Calculated properties

At the r2SCAN level, ordered CdSe0.2Te0.8 (space group R3m, no. 160) shows a mean atomic volume of 33.9 Å3/atom.
According to MS1, ScZrN (space group P-6m2) has a mean atomic volume of 16.0 Å3/atom.
According to r2SCAN+SOC, NbRh6V (space group P4/mmm, no. 123) has a formation energy of -0.48 eV atom⁻¹.
At the LDA level, ordered AgIn0.5Ga0.5 (space group P4/mmm, no. 123) (at the lattice parameters of Mg2InGa) shows a DOS near E_F (about ±0.2 eV) of 0.392 states/eV per atom.
At the r2SCAN level, ordered LiCl0.75Br0.25 (space group Pm-3m, no. 221) ((001) biaxial strain, ε = +2.4%) (remark: without LO-TO splitting) shows a highest optical phonon frequency at Γ of 328 1/cm.
According to r2SCAN, Ni2PdS4 (space group Cmmm, no. 65) (under an applied pressure of 3 GPa) has a unit cell dimension a of 6.592 Å, a lattice parameter b of 9.446 Å, a lattice constant c of 3.402 Å, a mass density of 5.519 g cm⁻³, a mean NN distance of 2.357 Å and a minimum first-shell distance around S of 2.350 Å.
According to r2SCAN, Se4SnSr3 (space group Pm-3m, no. 221) (remark: doubtful: the cell and its end members may not have kept one structure) has a ΔH_mix relative to SnSe (Fm-3m) and SrSe (Fm-3m) of 11.84 meV per atom.
According to PBEsol, Cd2SeSn2Te3 (space group R3m, no. 160) has a mean atomic volume of 27.7 Å3/atom.
According to r2SCAN, AgAuIn4 (space group P4/mmm, no. 123) has a unit cell dimension a of 4.638 Å, a lattice constant c of 6.643 Å, a mass density of 8.878 g cm⁻³, a mean NN distance of 2.850 Å and an average bond length from In to its 4 closest atoms of 2.853 Å.
According to Stillinger-Weber (force field), ZnTe (space group F-43m) (+2.25% biaxial strain in the (111) plane) has a strain energy of 8.030 meV per atom and a mean biaxial stress (tension positive) of 2.062 GPa.
At the vdW-DF3-opt1 level, GeInTe2 (space group R-3m, no. 166) ([1-100] axis strained uniaxially by -0.5%) shows a theoretical electronic band gap of 0.00 eV.
At the SevenNet-0 (machine-learned potential) level, Au3Mn2 (space group I4/mmm, no. 139) (remark: not the ground state) shows a formation energy of -0.08 eV atom⁻¹.
At the optB88-vdW level, AuGa6La (space group P4/mmm, no. 123) (under an applied pressure of 10 GPa) shows a mean atomic volume of 18.2 Å3/atom.
At the r2SCAN+D3(BJ) level, Br2Ti (space group R3m, no. 160) (at the lattice parameters of TiCl2) (remark: without LO-TO splitting) shows a highest optical phonon frequency at Γ of 367 1/cm.
According to r2SCAN, CsRbSSb2Te3 (space group P1, no. 1) has an average bond length from Cs to its 2 closest atoms of 3.508 Å.
At the LDA level, NaCdAs (space group F-43m) shows a mean atomic volume of 22.0 Å3/atom. In the lab, NaCdAs (Pnma) shows a volume of 22.71 Å³/atom (diffraction).
At the HSE06 level, GeSi8C (space group R3m) (on the lattice of SnSi8C) shows a theoretical electronic band gap of 0.00 eV.
According to vdW-DF3-opt1, PbSi5Sn2 (space group P-42m, no. 111) ([001] axis strained uniaxially by -2.25%) has a DOS near E_F (about ±0.2 eV) of 0.029 states/eV per atom, a strain energy of 2.883 meV per atom and an applied uniaxial stress (σ > 0 for tension) of -1.511 GPa.
According to HSE12, GeZr (space group Cmcm, no. 63) ((001) biaxial strain, ε_∥ = +3%, ε_⊥ = 0) (remark: without LO-TO splitting) has a highest optical phonon frequency at Γ of 241 1/cm.
According to vdW-DF-cx, HfZrTiSe6 (space group P312) (at 1 GPa) has a DOS near E_F (about ±0.2 eV) of 0.206 states/eV per atom.
According to LDA, GaMnPt2 (space group Fm-3m, no. 225) has a magnetization M of 0.98 μB/atom.
According to PET-OMat-S (machine-learned potential), Ag2TaW3 (space group Cmmm, no. 65) (remark: without LO-TO splitting) has a highest optical phonon frequency at Γ of 197 1/cm.
According to PET-OMat-S (machine-learned potential), InPd6V (space group P4/mmm, no. 123) has a formation energy of -0.38 eV atom⁻¹.
According to SOGGA11, C2GaNb3 (space group P6_3/mmc, no. 194) has a formation energy of -0.79 eV atom⁻¹.